With DFT-PBEsol, we obtain for VCoSi2 (Pmmm) an atomic volume of 11.5 A^3/atom.
With Stillinger-Weber (force field), we obtain for 8H-ZnS (P63mc) (+1.6% biaxial strain in the (0001) plane, other dimensions held) a strain-induced change in total energy of 4.943 meV per atom and a half-trace of the in-plane stress tensor (compression negative) of 2.404 GPa.
Calculations on a sheet of WMoTe4 with DFT (LDA) yield a valence band maximum below the vacuum level of 5.06 eV.
Calculations on VBi2AsO8 (I-4) (+1.6% (110) biaxial strain, out-of-plane dimension fixed) with DFT-PBE yield a strain-induced change in total energy of 5.192 meV per atom and a half-trace of the in-plane stress tensor (compression negative) of 4.022 GPa.
With WC, we obtain for Ru5W2Ta3 (P4/mmm) a ΔEf of -0.10 eV atom⁻¹.
Calculations on NbMoCN (C2) (-3% biaxial strain in the (001) plane) with DFT (LDA) yield a computed electronic band gap of 0.00 eV.
With HSE06@PBE, we obtain for ordered Mg0.25Cd0.25Zn0.5O (Amm2) (-2.4% equibiaxial strain in (001)) a computed electronic band gap of 2.22 eV.
Calculations on ordered NbGe0.5Sn0.5 (P-6m2) with DFT-PBE (remark: without LO-TO splitting) yield a maximum zone-center phonon frequency (no LO-TO splitting) of 288 1/cm.
Calculations on ordered Na0.5Li0.5InSe2 (C2221) with PET-OMat-S (machine-learned potential) yield a lowest q = 0 optical phonon frequency ν_opt (minus sign if imaginary) of 19.79 1/cm.
With GW (G0W0@PBE), we obtain for ordered Si0.75Ge0.25O2 (Cmmm) a computed lowest direct band-gap energy E_dir of 6.193 eV.
Calculations on TiO2 (Fd-3m) (at 4.5 GPa) with DFT-PBE yield a lowest q = 0 optical phonon frequency ν_opt (minus sign if imaginary) of -121.3 1/cm, an average high-frequency dielectric constant of 3.185, a static refractive index n(0) averaged over directions of 1.784 and a ne − no of 0.000. In experiments on TiO2 (anatase, I41/amd) at ambient pressure, the refractive index is 2.55 (visible). In experiments on TiO2 (rutile, P42/mnm) at ambient pressure, the electronic permittivity is 7 (single crystal, direction not clearly stated) and the size of the birefringence is 0.2869 (at 589 nm, 298 K).
Calculations on ferroelectric lithium metaniobate (at 1.5 gigapascals) with SevenNet-0+D3(BJ) (machine-learned potential) yield an atomic volume of 10.6 A^3/atom. In the lab, LiNbO3 (R3c) at ambient pressure shows a volume of 10.61 Å³/atom (293 K, diffraction).
Calculations on ordered MoSTe0.5Se0.5 (P3m1) (+0.5% [11-20] uniaxial strain) with rev-vdW-DF2 yield a mean transverse strain ε_trans of -0.101 %.
Calculations on W4SSe7 (Pm) (+3.6% shear strain between [010] and [001]) with PBE+D3(BJ) yield a computed lowest direct band-gap energy E_dir of 1.092 eV.
With DFT (r2SCAN), we obtain for Hf3CN2 (Cmmm) an atomic volume of 11.9 A^3/atom.
With DFT-PBE, we obtain for CrHg2O4 (I4/mmm) a computed electronic band gap of 0.00 eV.
With DFT-PBE, we obtain for GaCuSi (F-43m) a lowest q = 0 optical phonon frequency ν_opt (minus sign if imaginary) of 107.4 1/cm.
With GFN1-xTB (tight binding), we obtain for boron nitride (P-6m2) (+3% equibiaxial strain in (0001)) (remark: doubtful) an average electron effective mass of 1.57 m_e.
With DFT (LDA), we obtain for W3NbSe8 (P-6m2) an average DOS within approximately ±0.4 eV of the Fermi level of 0.241 states/eV per atom.
Calculations on C15 YPt2 with DFT-PBE yield a ΔEf of -1.09 eV atom⁻¹.
With DFT (r2SCAN), we obtain for ordered Mg0.625Zn0.375S0.5Se0.5 (Cm) (lattice fixed to that of Cd5Zn3S4Se4) an average nearest-neighbour interatomic distance of 2.498 Å and a mean Mg-site bond distance (CN = 4) of 2.550 Å.
With DFT (LDA), we obtain for CdHgZnS3 (Imm2) (+6.75% shear strain between [001] and [100]) a hole eff. mass (directional harmonic avg.) of 0.194 m_e, a strain-induced change in total energy of 10.07 meV per atom and a shearing stress (τ) of 2.138 GPa.
Calculations on NaYPd10 (P6/mmm) (-1.6% uniaxial strain along [0001]) with SevenNet-l3i5 (machine-learned potential) yield a strain-induced change in total energy of 2.684 meV per atom and a uniaxial stress (+ tensile, − compressive) of -2.906 GPa.
Calculations on B2 lithium bromide with DFT (r2SCAN) yield a ΔEf of -1.54 eV atom⁻¹. In the lab, LiBr (Fm-3m) shows a formation enthalpy of -350.2 kJ/mol (298 K).
Calculations on a free-standing 2D crystal of indium(II) telluride (biaxial in-plane strain ε = +2%) with PW91 yield a lowest q = 0 optical phonon frequency ν_opt (minus sign if imaginary) of 34.26 1/cm.
Calculations on MnNiV2O7 (C2) with hybrid DFT (HSE06) (remark: not the ground state) yield a computed electronic band gap of 1.61 eV.
With PET-OMat-S (machine-learned potential), we obtain for Pb3Si2C3 (P3m1) (remark: without LO-TO splitting) a maximum zone-center phonon frequency (no LO-TO splitting) of 1086 1/cm.
With Tersoff (force field), we obtain for B4 zinc monoxide (uniaxial [0001] strain of +2.4%, laterally clamped) a strain-induced change in total energy of 4.596 meV per atom and a uniaxial stress (+ tensile, − compressive) of 5.181 GPa.
With DFT-PBEsol, we obtain for Hf5Ta (P-62m) an average DOS within approximately ±0.2 eV of the Fermi level of 1.181 states/eV per atom.
Calculations on Ge3Hf3N8 (P-6) (-3% (0001) biaxial strain, out-of-plane dimension fixed) with DFT-PBE yield a computed lowest direct band-gap energy E_dir of 1.464 eV.
Calculations on TiCaSrO4 (I4mm) (-1% equibiaxial strain in (001)) with RPBE yield a hole eff. mass (directional harmonic avg.) of 1.488 m_e.
Calculations on ordered Mg0.5Cd0.25Zn0.25Se (R-3m) with MACE-MPA-0 (machine-learned potential) yield a ΔEf of -0.82 eV atom⁻¹.